Simulation summary

Compound & Symmetry & Case & Method & Remark & Result & lab value \\
\hline
Rb2NaVF6 & Fm-3m & - & r2SCAN+U & the magnetic order is undecided & magnetic moment 0.20 μB/atom & - \\
CuFeO₅P & C2/c, no. 15 & - & r2SCAN+rVV10 & - & mass density 4.49 g/cm3; cohesive energy 5.16 eV per atom & - \\
Fe₂Sr₃O₈ & R3̄m, no. 166 & - & r²SCAN & - & magnetic moment 0.00 μB/atom & - \\
PuTlO₃ & P4/mbm, no. 127 & - & r²SCAN & - & site magnetic moment (max.) 2.72 Bohr magnetons; saturation magnetisation μ_0M_s 0.43 T; E(lowest non-FM order) − E(FM) 2 meV per magnetic atom & - \\
Y₃K₃Sb₄ & I4̄3d, no. 220 & - & r²SCAN & - & mean atomic volume 37.1 Å³ per atom & - \\
KRbO₂ & Imm2, no. 44 & - & an optimally tuned hybrid (PBE-based) & - & tuned short-range exact-exchange admixture 37.0 %; ⟨r²⟩ − ⟨r⟩² of the Wannier function used for tuning 1.78 Å² & - \\
Ti₃ZrBa₄O₁₂ & R3m, no. 160 & - & r2SCANh & - & mean atomic volume 13.4 Å³ per atom & - \\
α-VSr₂O₄ & I4/mmm, no. 139 & bands: r2scan, kelvin: 600 & r2SCAN+DMFT on the frontier bands at 600 K, paramagnetic & - & Eg from paramagnetic frontier-band DMFT 1.5 eV; long-lived local moment along one axis from paramagnetic DMFT on the frontier bands 1 Bohr magnetons; instantaneous local magnetic moment along one axis from DMFT on the frontier bands 0.99 Bohr magnetons & VSr2O4 (I4/mmm): band gap 0.2 eV (film, optical conductivity) \\
RhRbOF₄ & C2/m, no. 12 & - & r2SCAN+rVV10 & - & site magnetic moment (max.) 0.51 Bohr magnetons; saturation magnetisation μ_0M_s 0.00 T; E(lowest non-FM order) − E(FM) -41.2 meV per magnetic atom & - \\
U2O2Te & P-3m1 & - & r²SCAN & - & magnetic moment 0.00 μB/atom & - \\
EuMg2As2 & P-3m1 & - & r²SCAN & - & elastic shear modulus 41.1 GPa; elastic modulus 98 GPa & - \\
Pd₃Rb₂Te₄ & Fmmm, no. 69 & - & r²SCAN & - & mass density 5.73 g/cm3; energy relative to the most stable decomposition products -24 meV per atom; cohesive energy 3.27 eV per atom & - \\
Ge & I4/mcm, no. 140 & - & GGA-PBE & - & mean atomic volume 19.5 Å³ per atom & Ge (Fd-3m): volume 22.63 Å³/atom (298 K, diffraction) \\
layered Li2MnO3 & C2/m & - & GGA-PBE & - & mean atomic volume 8.4 Å³ per atom & volume 8.24 Å³/atom (diffraction) \\
Sr₄SiI₄ & C2/m, no. 12 & - & r2SCAN+rVV10 & - & magnetic moment 0.00 μB/atom & - \\
MoCrCa₂O₆ & P2₁/c, no. 14 & - & r²SCAN & - & site magnetic moment (max.) 2.23 Bohr magnetons; saturation magnetisation μ_0M_s 0.21 T; abs(P(EF)) 100 %; E(lowest non-FM order) − E(FM) 32.9 meV per magnetic atom & - \\